Computed values

formula	symmetry	measured	method	V/N [Å³/atom]
BaClF5	I4/mcm	-	r²SCAN	16.1
Fe8Ni3TeO18	P3	-	r2SCAN+U	10.2
HfPdBi2O6	P2_1/c	-	r2SCAN+rVV10	14.1
SbO2	Cc	SbO2 (Pna21): volume 12.81 Å³/atom (diffraction)	r²SCAN	18.0
HfCrF6	I4/mmm	-	r²SCAN	17.2
MoTi3	Immm	-	r²SCAN	16.6
Cu3NiCo	R3m	-	r²SCAN	11.1
Zn4Mn4Ba3As4Te5	P4_2/mmc	-	r2SCAN+rVV10	26.4
IrAcP	P2_13	-	r²SCAN	22.1
Sn2SiO4	P2	-	r2SCAN+rVV10	15.2
SnBiSbO6	P312	-	r²SCAN	13.7
NbInF8	P-1	-	r2SCAN+rVV10	16.1